DFT results

* MgPbS<sub>3</sub>Zn in Imm2, orthorhombic: MACE-MPA-0+D3(BJ) (machine-learned potential) (remark: without LO-TO splitting) ω<sub>max</sub>(Γ) 279 1/cm
* MoSe<sub>2</sub>, free-standing 2D crystal, biaxial strain ε<sub>∥</sub> = +3%: MS2 (remark: without LO-TO splitting) ω<sub>max</sub>(Γ) 349 1/cm
* MnSiCO in Cm, +1.5% biaxial strain in the (001) plane: PBE m<sub>e</sub>* 1.61 m_0
* Be2BiI in P3m1: PBE+D3(BJ) ρ 5.842 g/cm3, average nearest-neighbor distance 2.461 angstrom, a-axis length 4.121 angstrom, lattice parameter c 6.839 angstrom, mean bond length between the Bi site and its 4 nearest neighbours 2.405 angstrom
* AlAsNi<sub>2</sub> in Pmn2<sub>1</sub>, orthorhombic, (001) biaxial strain, ε = +1.6%: WC DOS within ~0.2 eV of E<sub>F</sub> 0.322 states/eV per atom
* CdO in Pnma, orthorhombic, lattice parameters set to HgO values: PBE+D3(BJ) average nearest-neighbor distance 2.152 angstrom, mean bond length between the Cd site and its 2 nearest neighbours 2.160 angstrom
* w-BN in P6<sub>3</sub>mc, hexagonal, (10-10) biaxial strain, ε = -1%: PBE average volume per atom 5.9 Å³/atom [measured: unstrained BN (F-43m): volume 5.91 Å³/atom (diffraction)]
* AlBiO<sub>6</sub>Sr<sub>2</sub> in P4/mmm, tetragonal: MACE-MPA-0 (machine-learned potential) (remark: without LO-TO splitting) ω<sub>max</sub>(Γ) 725 1/cm
* PdPt<sub>3</sub> in Cmmm, orthorhombic, -1% [100] uniaxial strain: AM05 calculated band gap 0.00 eV
* hcp Ti: r2SCAN average volume per atom 17.4 Å³/atom [measured: volume 17.66 Å³/atom (diffraction)]
* Cs<sub>2</sub>F<sub>6</sub>Pd in Fm-3m, cubic, -1% [111] uniaxial strain: SCAN m<sub>e</sub>* 3.19 m_0
* Zn6WTeN8 in Pm, -1.2% uniaxial strain along [001]: SevenNet-l3i5 (machine-learned potential) average volume per atom 12.8 Å³/atom
* Mo<sub>3</sub>N<sub>4</sub>Nb in Pm-3m, cubic: PBE (remark: doubtful) DOS within ~0.2 eV of E<sub>F</sub> 0.586 states/eV per atom
* Cl<sub>6</sub>Re in R-3, rhombohedral, P = 4 GPa: r2SCAN+rVV10 a-axis length 5.674 angstrom, lattice parameter c 15.61 angstrom, ρ 4.568 g/cm3, average nearest-neighbor distance 2.270 angstrom, shortest Re–neighbor distance in the first coordination shell 2.270 angstrom, first-shell Re bond distance (max.) 2.270 angstrom
* HfO<sub>5</sub>W in Pmma, orthorhombic: PBEsol formation enthalpy -2.72 eV per atom
* orthorhombic tridymite (O<sub>2</sub>Si) in C222<sub>1</sub>, orthorhombic, +1.5% [010] uniaxial strain: GLLB-SC (remark: doubtful) hole effective mass (harmonic mean over directions) 2.985 m_0
* AlAs<sub>2</sub>Ga in P3m1, trigonal: PBE0@PBE calculated band gap 2.19 eV
* O<sub>3</sub>S<sub>3</sub>Ti<sub>2</sub>Y<sub>2</sub> in P-4m2, tetragonal: PBE magnetic moment per atom 0.10 μB per atom
* Ba<sub>2</sub>InSbSe<sub>5</sub> in Cmc2<sub>1</sub>, orthorhombic: CHGNet 0.3.0 (machine-learned potential) average volume per atom 31.5 Å³/atom [measured: volume 29.56 Å³/atom (153 K, diffraction)]
* HfZrMn4 in P63mc, spins ferromagnetic: PBE DOS within ~0.4 eV of E<sub>F</sub> 1.215 states/eV per atom, spin polarisation near the Fermi level 18.23 %, highest spin moment of any atom 1.272 Bohr magnetons
* CdO<sub>4</sub>SnZn in Pmma, orthorhombic: r2SCAN G<sub>Hill</sub> 53.76 GPa, modulus of elasticity (Hill average) 144.3 GPa, Voigt-Reuss-Hill Poisson ratio ν<sub>VRH</sub> 0.342, speed of sound (longitudinal, polycrystalline) 5.798 km/s, polycrystalline transverse sound velocity 2.839 km/s
* O<sub>6</sub>Pb<sub>2</sub>SeTe in Pm, monoclinic: PBEsol average volume per atom 16.2 Å³/atom
* InMg<sub>8</sub>Ni<sub>3</sub> in P-3c1, trigonal: PBE average volume per atom 18.3 Å³/atom
* PbReS2Se2 in P3m1: rev-vdW-DF2 ρ 7.616 g/cm3, average nearest-neighbor distance 2.594 angstrom, a-axis length 3.656 angstrom, lattice parameter c 11.59 angstrom, mean bond length between the Pb site and its 6 nearest neighbours 2.752 angstrom